At the Boltzmann equation in PET-MAD, on a structure that the potential relaxed and DFT didn't level, Hg2GeTe4 (I-4) (temperature: 300) shows a share of the lattice thermal conductivity that is tunnelling between modes at 300 K by the Boltzmann equation in a learned potential of 4.66 %, a share of the heat-carrying phonons' scattering that is by four-phonon collisions at 300 K by the Boltzmann equation in a learned potential of 15.0 %, a free path beyond which half of the heat is carried at 300 K by the Boltzmann equation in a learned potential of 74.5 nm, a lattice thermal conductivity along a at 300 K by the Boltzmann equation in a learned potential of 1.16 W/(m K), a lattice thermal conductivity along b at 300 K by the Boltzmann equation in a learned potential of 1.16 W/(m K) and a lattice thermal conductivity along c at 300 K by the Boltzmann equation in a learned potential of 0.81 W/(m K). As measured, it has a thermal conductivity of 1 W/(m K) (polycrystal, 323 K, less the electrons' part).

At the Boltzmann equation in PET-MAD, on a structure that the potential relaxed and DFT didn't level, SrMg2TeO6 (C2/m) (temperature: 300) shows a share of the lattice thermal conductivity that is tunnelling between modes at 300 K by the Boltzmann equation in a learned potential of 3.22 %, a share of the heat-carrying phonons' scattering that is by four-phonon collisions at 300 K by the Boltzmann equation in a learned potential of 3.8 %, a free path beyond which half of the heat is carried at 300 K by the Boltzmann equation in a learned potential of 19.8 nm, a lattice thermal conductivity along a at 300 K by the Boltzmann equation in a learned potential of 9.88 W/(m K), a lattice thermal conductivity along b at 300 K by the Boltzmann equation in a learned potential of 7.58 W/(m K) and a lattice thermal conductivity along c at 300 K by the Boltzmann equation in a learned potential of 5.70 W/(m K).